Sr2NiO2Cl2 in I4/mmm, #139 (spins alternating (101) planes) was studied in DFT-r2SCAN (remark: doubtful: it includes the strain energy of another functional's geometry), where its total energy relative to the FM-initialised calculation equals -22.33 meV per Ni atom. Within DFT-HSE06, Ca2LaYGa4Si4 in C2/m, #12 is found to have a mean atomic volume of 21.6 A^3/atom. C10H6Br2AgI4N2 in P-1, #2 was studied in r2SCAN+D3(BJ), where its volumetric mass density equals 3.378 g/cm3, its average nearest-neighbor distance ⟨d_NN⟩ equals 1.475 Å, its cell parameter a equals 6.685 Å, its b equals 8.757 Å, its c-axis lattice parameter equals 8.788 Å and its mean bond length between the Ag site and its 2 nearest neighbours equals 2.176 Å. Within DFT-r2SCAN, rhombohedral Ba2BiSbO6 (-0.5% biaxial strain in the (0001) plane) is found to have a threshold energy for strong absorption (10 per micrometer) of 3.305 eV, a R(589 nm) of 15.97 %, an optical constant n at 589 nm of 2.332, an extinction coefficient at 589 nm of 0.000, an optical constant n at 193 nm of 2.184 and an extinction coefficient at 193 nm of 0.828. Ga3Al2P4Sb in Imm2, #44 was studied in OFR2, where its m_e* equals 0.19 m_e. Within v2-sregTM, Y2Zn2In in P4/mbm, #127 (on the lattice of Y2Au2In) is found to have a near-Fermi-level density of states (DOS, window half-width ≈ 0.2 eV) of 0.708 states/eV per atom. VRh in P4/mmm (-1% uniaxial strain along [100]) was studied in HISS, where its theoretical E_gap equals 0.00 eV. SrPdAgAsSb in P4/nmm was studied in r2SCAN+SOC, where its near-Fermi-level density of states (DOS, window half-width ≈ 0.2 eV) equals 0.412 states/eV per atom. Within SOGGA, MgHg4SeTe4 in Imm2 is found to have an E_f of -0.24 eV atom⁻¹. Within DFT-r2SCAN, Li2CdPbO4 in P2/m, #10 is found to have a m_e* of 0.35 m_e. Within DFT-r2SCAN, FeCo15Ni4 in P4/mmm, #123 is found to have a net magnetic moment μ of 1.68 Bohr magnetons per atom. Within DFT-r2SCAN, Mg3ZnSe2Te2 in Pmm2, #25 is found to have a mean atomic volume of 28.8 A^3/atom. When CO2 (Pa-3) at ambient pressure is measured, the volume is 14.82 Å³/atom (150 K, diffraction). carbon dioxide in Pnma, #62 (at 1 GPa) was studied in HSE06+D3, where its mean atomic volume equals 13.8 A^3/atom. Within CHGNet 0.3.0 (machine-learned potential), δ-tungsten mononitride (+2.25% shear strain between [0001] and [1-100]) is found to have a strain energy per atom of 1.299 meV per atom and a shearing stress of 1.604 GPa. Ag4SiGeS6 in Cm (at 8 GPa) was studied in SOGGA, where its mean atomic volume equals 17.8 A^3/atom. Within DFT (LDA), PbSn2MgS4 in P2/m, #10 is found to have an E_f of -0.89 eV atom⁻¹.